Simulation summary

Task: estimate the vdW-DF result for LiCu2Pd2In [P-4m2] (2 + 2 superlattice).
Answer: DOS near E_F (about ±0.4 eV) 0.346 states/eV per atom

Measurements on MnNi3 (Pm-3m) find a saturation moment per atom of 1.1 μB (Cu3Au(L1_2) type, ordered, extrapolated to 0 K, highest reported value).
Task: estimate the WC result for Cu3Au-type MnNi3.
Answer: magnetic moment 1.13 Bohr magnetons per atom

In experiments on AlSb (zincblende, F-43m), the band gap is 1.6 eV (0 K).
Q: What does sX-LDA give for aluminum antimonide [P6_3/mmc]?
A: The calculated E_g is 0.00 eV.

Task: estimate the HSE06 result for In2S [R-3m].
Answer: calculated E_g 0.00 eV

Task: estimate the r²SCAN result for AuCuInZr3 [P4/mmm] (1:1 superlattice).
Answer: theoretical density 9.174 g/cc, average nearest-neighbour interatomic distance 2.942 angstrom, a-axis lattice constant 4.389 angstrom, c lattice constant 12.20 angstrom, avg. distance from Au to its 12 NNs 2.980 angstrom and avg. distance from Cu to its 12 NNs 2.980 angstrom

Q: What does r²SCAN+D3(BJ) give for PtSe4Ta [P-3m1] (2:2 superlattice)?
A: The elastic stiffness coefficient c33 is 33.26 GPa, the elastic stiffness coefficient c44 is 14.41 GPa and the Poisson's ratio (Voigt–Reuss–Hill average) is 0.247.

In experiments on Ti (P63/mmc), the volume is 17.66 Å³/atom (diffraction).
Q: What does LDA give for α-Ti [P63/mmc]?
A: The mean atomic volume is 16.1 Å^3/atom.

Task: estimate the r²SCAN result for CoRhZr4 [P4/nmm] (2:2 superlattice).
Answer: mean atomic volume 19.0 Å^3/atom

Q: What does HSE06 give for BaCu2In2Mg4Sr [P4mm] (1:1 superlattice) (remark: doubtful: it includes the strain energy of another functional's geometry)?
A: The ΔH_f is -0.18 eV per atom.

Q: What does r²SCAN give for Cu2LaNi [R3m]?
A: The mean atomic volume is 17.9 Å^3/atom.

Q: What does r²SCAN+D3(BJ) give for an isolated sheet of AlGaSSe (two monolayers in the same orientation, selenium above selenium)?
A: The bilayer binding energy is 0.244 J m-2.

In experiments on LaNi (CrB type, Cmcm), the formation enthalpy is -49.6 kJ/mol, or -0.257 eV/atom.
Task: estimate the MACE-MPA-0 (machine-learned potential) result for LaNi [P6_3/mmc].
Answer: ΔH_f -0.30 eV per atom

Q: What does MVS give for Ge2HfSe8Zr [I-4]?
A: The DOS near E_F (about ±0.4 eV) is 0.155 states/eV per atom.

Q: What does MACE-MPA-0 (machine-learned potential) give for Au2Ce2GeSi [P3m1] (1:1 superlattice)?
A: The mean atomic volume is 22.5 Å^3/atom.

Q: What does PBEsol give for La2Lu2OSi2 [I4/mmm]?
A: The DOS near E_F (about ±0.4 eV) is 0.730 states/eV per atom.

Task: estimate the PET-MAD-S 1.6 (machine-learned potential) result for Ru2Ta5V5 [Pmmm] (1:1 superlattice).
Answer: G_Hill 78.28 GPa, polycrystalline Young's modulus (Hill) 204.9 GPa, Poisson's ratio (Voigt–Reuss–Hill average) 0.308, longitudinal sound speed in the polycrystalline material 4.796 km/s, polycrystalline transverse sound velocity 2.524 km/s and θ_D from elastic constants 338.2 K

Q: What does WC give for Ge3SiTa2 [Amm2]?
A: The DOS near E_F (about ±0.4 eV) is 0.285 states/eV per atom.

Q: What does MS-B86bl give for GaIr2Mo [P4/mmm] (remark: doubtful: it includes the strain energy of another functional's geometry)?
A: The ΔH_f is -0.40 eV per atom.

Task: estimate the LDA result for AlAuNiZr [P-3m1] (remark: doubtful: it includes the strain energy of another functional's geometry).
Answer: ΔH_f -0.66 eV per atom

Task: estimate the HSE06 result for cubic perovskite yttrium orthoaluminate.
Answer: electron effective mass m* 0.45 m_e

Task: estimate the r²SCAN result for Co3Ni3Ru2Ta2Ti2 [R3m] (1:1 superlattice).
Answer: mean atomic volume 13.0 Å^3/atom

Q: What does PBEsol give for CoCu3 [I4/mmm]?
A: The magnetic moment is 0.35 Bohr magnetons per atom.

Q: What does LDA give for NaCuMnSe2 [P3m1]?
A: The magnetic moment is 1.00 Bohr magnetons per atom.

Task: estimate the PET-OMAD-S (machine-learned potential) result for BiCa2Cu2Sb [P-4m2] (1:1 superlattice).
Answer: mean atomic volume 22.9 Å^3/atom

Q: What does r²SCAN+D3(BJ) give for an isolated sheet of BiHfTe (2L, θ = 180°, Te atop Hf)?
A: The work function φ is 4.68 eV.

Q: What does HSE06 give for At4CdMg [P222_1] (2:2 superlattice)?
A: The ΔH_f is -1.12 eV per atom.

Q: What does HSE06 give for Ta3W3Au2 [R-3] (2 + 2 superlattice)?
A: The DOS near E_F (about ±0.4 eV) is 0.647 states/eV per atom.

Q: What does SOGGA give for AuHf2In [I4/mmm]?
A: The DOS near E_F (about ±0.4 eV) is 0.827 states/eV per atom.

Task: estimate the LAK result for CCdTi2 [R-3m] (remark: doubtful: it includes the strain energy of another functional's geometry).
Answer: ΔH_f -0.57 eV per atom

Q: What does PET-OMat-S (machine-learned potential) give for CsRb3Pt2Sb4 [Amm2]?
A: The mean atomic volume is 38.5 Å^3/atom.

Task: estimate the PBEsol result for Sr2HgSn [P4/mmm].
Answer: DOS near E_F (about ±0.4 eV) 0.480 states/eV per atom

Q: What does PBEsol give for Ag3Au3In2Sb2 [Pmm2] (1:1 superlattice)?
A: The DOS near E_F (about ±0.4 eV) is 0.346 states/eV per atom.